When A15 Cr₃Ga is calculated with r2SCAN0 (remark: in its own antiferromagnetic order), the net magnetization is 0.00 μ_B/atom.
When EuF₂ (space group Fm3̄m) is calculated with B3LYP (remark: without LO-TO splitting), the ω_max(Γ) is 274 cm-1.
When NiAs-type PtSn is calculated with r2SCAN meta-GGA, the atomic volume is 20.3 Å³/atom. When PtSn (P63/mmc) is measured, the volume is 19.91 Å³/atom (diffraction).
When CaP₂Zn₂ (space group P3̄m1) (with r2SCAN cell and atomic positions) is calculated with evGW0, the computed minimum vertical gap between the valence and conduction bands is 2.15 eV.
When HoIr (space group Pm3̄m) is calculated with PBE+D3, the atomic volume is 19.2 Å³/atom. As measured, it has a volume of 19.36 Å³/atom (diffraction).
When Na2MnGe2Se6 (space group I4/mcm) is calculated with r2SCAN meta-GGA, the spin moment per Mn atom is 4.31 Bohr magnetons.
When Al₄CaO₇ (space group C2/c) is calculated with B3LYP, the atomic volume is 12.6 Å³/atom. Measurements on Al4CaO7 (C2/c) find a volume of 12.32 Å³/atom (diffraction).
When 3C-SiC (space group F-43m) is calculated with OFR2, the G_iso is 189 GPa, the E_iso is 439 GPa, the Poisson's ratio (polycrystalline average) is 0.161, the single-crystal elastic constant C11 is 389 GPa, the single-crystal elastic constant C12 is 130 GPa and the single-crystal elastic constant C13 is 130 GPa. In experiments on it, the shear modulus is 192 GPa (zinc blende (3C, beta), quoted earlier experiment), the Young's modulus is 450 GPa (polycrystal, CVD, average of commercial grades), the Poisson's ratio is 0.14 (3C (β)), the C11 is 395 GPa and the C12 is 142 GPa (zinc blende (3C, beta), quoted earlier experiment).